DFT results

| Crystal | Symmetry | Case | Method | Remark | Calculated band gap [eV] | expt. |
|---|---|---|---|---|---|---|
| triclinic Ba24FeMo7O48 | P1 | - | DFT-HSE06 | - | 2.03 | - |
| tetragonal ZnGeTeO6 | P42nm | - | DFT-r2SCAN | - | 1.49 | - |
| orthorhombic TaNiGe | Pnma | - | DFT-r2SCAN | - | 0.00 | - |
| TeO3 | R-3c | - | DFT-HSE06 | - | 3.08 | band gap = 3.25 eV (VF3-type rhombohedral (phase I, beta-TeO3), powder) |
| BiBO3 | P21/c | - | G0W0 with spin-orbit coupling | - | 4.67 | - |
| Dy2S3 | Pnma | - | DFT-HSE06 | 4f levels left out | 1.30 | band gap = 1.77 eV (orthorhombic) |
| rhombohedral La2Ni7 | R-3m | - | DFT-r2SCAN | - | 0.00 | - |
| rhombohedral Ag2MoBr6 | R-3 | - | DFT-HSE06 | - | 0.00 | - |
| monoclinic MgCdZn2S4 | Pc | - | DD-RSH-CAM with spin-orbit coupling | - | 4.08 | - |
| tetragonal Ag2BeGeTe4 | I-4 | - | DFT-HSE06 | - | 1.01 | - |
| trigonal Bi2Sn2S5 | P-3m1 | - | DFT-HSE06 | - | 0.73 | - |
| Zn15IrO12S4 | Cm | - | DFT-HSE06 | - | 1.79 | - |
| CuAu-ordered Ga2AsP | P-4m2 | - | DFT-HSE06 | - | 1.87 | GaP0.5As0.5 (alloy, F-43m): band gap = 2.05 eV |
| monoclinic Mg2Si2As3P | C2 | - | G0W0 with spin-orbit coupling | - | 2.09 | - |
| barite-type KClO4 | - | - | an optimally tuned hybrid | - | 11.09 | band gap = 6.0 eV (approximate value) |
| γ-MgH2 | Pbcn | - | DFT-HSE06 | - | 4.73 | - |
| orthorhombic ZrTiO4 | P21212 | - | DFT-HSE06 | - | 4.35 | ZrTiO4 (alloy, Pbcn): band gap = 3.65 eV (diffuse reflectance at room temperature) |
| zinc-blende ZnS | - | - | an optimally tuned hybrid with spin-orbit coupling | - | 3.98 | band gap = 3.68 eV (zincblende, 300 K) |
| cubic Nd2Zr2O7 | Fd-3m | - | r2SCAN+rVV10 | 4f levels left out | 4.05 | - |
| monoclinic LiBiSi2O6 | C2/c | - | an optimally tuned hybrid with spin-orbit coupling | - | 5.76 | - |
| trigonal MnCr2O8 | P-3 | - | DFT-HSE06 | - | 2.82 | - |
| cubic CrAl7 | Fm-3m | non-spin-polarized | DFT-r2SCAN | - | 0.00 | - |
| triclinic PbBiO(PO4) | P-1 | - | DFT-r2SCAN | - | 3.90 | - |
| monoclinic Cs2GeSe3 | C2/m | - | r2SCAN+rVV10 | - | 2.03 | - |